First-principles data

A neutral Al vacancy (next to 1 As, 1 P and 2 Sb) in Al3PAsSb (Cm) (54-atom cell) was studied in r²SCAN+D3(BJ) (remark: doubtful: the moment doesn't fit the electron count, so bands are partly filled on this k-mesh), where its calculated largest E<sub>g</sub> near the Fermi energy equals 0.420 eV and its calculated HOMO-LUMO energy gap ΔE<sub>HL</sub> equals 0.000 eV.
Within r2SCAN, Hf2 O8 Ti1 Zr1 (I-4) is found to have a calculated largest E<sub>g</sub> near the Fermi energy of 3.894 eV and a calculated HOMO-LUMO energy gap ΔE<sub>HL</sub> of 3.894 eV.
The point defect Y<sub>Sr</sub> (site 1 of 2) in N1 O2 Sr1 Ta1 (C2/m) (1 in 8) was studied in PBEsol, where its calculated largest E<sub>g</sub> near the Fermi energy equals 1.461 eV and its calculated HOMO-LUMO energy gap ΔE<sub>HL</sub> equals 0.000 eV. When undoped N1 O2 Sr1 Ta1 (perovskite, I4/mcm) is measured, the optical gap is 2.1 eV (powder, from absorption onset wavelength, diffuse reflectance).
Ge5 Pb1 Si4 (I-4) was studied in r2SCAN, where its calculated largest E<sub>g</sub> near the Fermi energy equals 0.718 eV and its calculated HOMO-LUMO energy gap ΔE<sub>HL</sub> equals 0.718 eV.
Within RPBE, the neutral point defect V<sub>Bi</sub> in thallium bismuth sulfide (TlBiS<sub>2</sub>) (R-3m) (under +1.5% of biaxial strain in the (0001) plane, 28-atom cell) is found to have a calculated largest E<sub>g</sub> near the Fermi energy of 0.969 eV and a calculated HOMO-LUMO energy gap ΔE<sub>HL</sub> of 0.000 eV. When undoped TlBiS2 (R-3m) is measured, the band gap is 0.4 eV.
Within PBE, S1 Se1 Zn2 (P3m1) is found to have a calculated largest E<sub>g</sub> near the Fermi energy of 1.561 eV and a calculated HOMO-LUMO energy gap ΔE<sub>HL</sub> of 1.561 eV.
Within HSE06@PBE, the neutral point defect Te<sub>i</sub> in antifluorite sodium telluride (24-atom cell) is found to have a calculated largest E<sub>g</sub> near the Fermi energy of 1.945 eV and a calculated HOMO-LUMO energy gap ΔE<sub>HL</sub> of 1.945 eV.
Within PBE+D2, In3Ga2AlN6 (P3m1) is found to have a calculated largest E<sub>g</sub> near the Fermi energy of 0.465 eV and a calculated HOMO-LUMO energy gap ΔE<sub>HL</sub> of 0.465 eV.
Within PBE, Ga1 N3 Sc2 (Immm) is found to have a calculated largest E<sub>g</sub> near the Fermi energy of 0.866 eV and a calculated HOMO-LUMO energy gap ΔE<sub>HL</sub> of 0.866 eV.
The neutral point defect V<sub>Cd</sub> (next to 4 Se) in Cd2 Mg2 Se3 Te1 (P3m1) (32-atom cell) was studied in LDA, where its calculated largest E<sub>g</sub> near the Fermi energy equals 0.952 eV and its calculated HOMO-LUMO energy gap ΔE<sub>HL</sub> equals 0.000 eV.
Within HSE06@PBE, the point defect Li<sub>Na</sub> in Na1 Nb1 S2 (P6<sub>3</sub>/mmc) (1 in 8) is found to have a calculated largest E<sub>g</sub> near the Fermi energy of 1.031 eV and a calculated HOMO-LUMO energy gap ΔE<sub>HL</sub> of 1.031 eV.
Mo1 S1 Se1 (P-6m2) was studied in HSE06, where its calculated largest E<sub>g</sub> near the Fermi energy equals 0.974 eV and its calculated HOMO-LUMO energy gap ΔE<sub>HL</sub> equals 0.974 eV. As measured, Mo1 S1 Se1 (P3m1) has a band gap of 1.96 eV (film, 1 layer, 13 K, scanning tunnelling spectroscopy).
Within HSE06@PBE, AlBN2 (Cm) is found to have a calculated largest E<sub>g</sub> near the Fermi energy of 3.592 eV and a calculated HOMO-LUMO energy gap ΔE<sub>HL</sub> of 3.592 eV.
aluminium telluride (Al<sub>2</sub>Te<sub>3</sub>) (R3) was studied in rev-vdW-DF2, where its calculated largest E<sub>g</sub> near the Fermi energy equals 0.660 eV and its calculated HOMO-LUMO energy gap ΔE<sub>HL</sub> equals 0.660 eV. In experiments on Al2Te3 (phase not stated), the band gap is 2.5 eV.
β-NaFeO2-type magnesium silicon nitride was studied in LDA, where its calculated largest E<sub>g</sub> near the Fermi energy equals 4.216 eV and its calculated HOMO-LUMO energy gap ΔE<sub>HL</sub> equals 4.216 eV. Experiment gives it a band gap of 5.6 eV (X-ray emission and absorption).
Ba1 Hf1 O2 S1 (P4mm) was studied in HSEsol, where its calculated largest E<sub>g</sub> near the Fermi energy equals 3.999 eV and its calculated HOMO-LUMO energy gap ΔE<sub>HL</sub> equals 3.999 eV.
Within HSE06+D3(BJ), the point defect Sb<sub>Se</sub> (site 7 of 7) in BGSe (BaGa<sub>4</sub>Se<sub>7</sub>) (Pc) (1 in 14) is found to have a calculated largest E<sub>g</sub> near the Fermi energy of 1.192 eV and a calculated HOMO-LUMO energy gap ΔE<sub>HL</sub> of 0.000 eV. Measurements on undoped BaGa4Se7 (Pc) find a band gap of 2.64 eV.
The point defect Cu<sub>Mg</sub> in cubic perovskite potassium magnesium trifluoride (25% Cu) was studied in PBE0, where its calculated largest E<sub>g</sub> near the Fermi energy equals 5.318 eV, its calculated HOMO-LUMO energy gap ΔE<sub>HL</sub> equals 0.000 eV, its net μ<sub>spin</sub> per cell equals 1 Bohr magnetons and its largest atomic spin magnetic moment equals 0.801 Bohr magnetons.
Within HSE06, the point defect Cu<sub>Cd</sub> in cadmium aluminate (CdAl<sub>2</sub>O<sub>4</sub>) (I4<sub>1</sub>/amd) (1 in 4) is found to have a calculated largest E<sub>g</sub> near the Fermi energy of 2.744 eV, a calculated HOMO-LUMO energy gap ΔE<sub>HL</sub> of 0.000 eV, a net μ<sub>spin</sub> per cell of 1 Bohr magnetons and a largest atomic spin magnetic moment of 0.635 Bohr magnetons.
The point defect Ta<sub>Ti</sub> in tetragonal lead titanium oxide (25% Ta) was studied in PBE, where its calculated largest E<sub>g</sub> near the Fermi energy equals 2.196 eV and its calculated HOMO-LUMO energy gap ΔE<sub>HL</sub> equals 0.000 eV.
Within revTPSS, the neutral point defect Ge<sub>Si</sub> in Ge1 Mg2 N4 Si1 (Pc) (32-atom cell) is found to have a calculated largest E<sub>g</sub> near the Fermi energy of 3.167 eV and a calculated HOMO-LUMO energy gap ΔE<sub>HL</sub> of 3.167 eV.
A sheet of WTe2 was studied in HSE06, where its calculated largest E<sub>g</sub> near the Fermi energy equals 1.727 eV and its calculated HOMO-LUMO energy gap ΔE<sub>HL</sub> equals 1.727 eV.
The neutral point defect Mo<sub>Te</sub> (site 1 of 2) in Mo2 S1 Se1 Te2 (P3m1) (24-atom cell) was studied in HSE06@PBE, where its calculated largest E<sub>g</sub> near the Fermi energy equals 0.435 eV, its calculated HOMO-LUMO energy gap ΔE<sub>HL</sub> equals 0.435 eV, its net μ<sub>spin</sub> per cell equals 2 Bohr magnetons and its largest atomic spin magnetic moment equals 1.209 Bohr magnetons.
CuPt-ordered GaAlAs<sub>2</sub> was studied in PBE0@PBE, where its calculated largest E<sub>g</sub> near the Fermi energy equals 2.201 eV and its calculated HOMO-LUMO energy gap ΔE<sub>HL</sub> equals 2.201 eV.